How well do first-principles methods describe ZrCuSiAs (P4/nmm)?

Lattice constant c: expt.: 9.571 Å (ZrCuSiAs type); 9.604 Å (powder X-ray diffraction) | calculated: DFT (PBE) 9.687 Å; r2SCAN meta-GGA 9.715 Å; DFT (PBEsol) 9.513 Å
Lattice constant a: expt.: 3.674 Å (ZrCuSiAs type) | calculated: r2SCAN meta-GGA 3.651 Å; DFT (PBEsol) 3.639 Å; DFT (PBE) 3.675 Å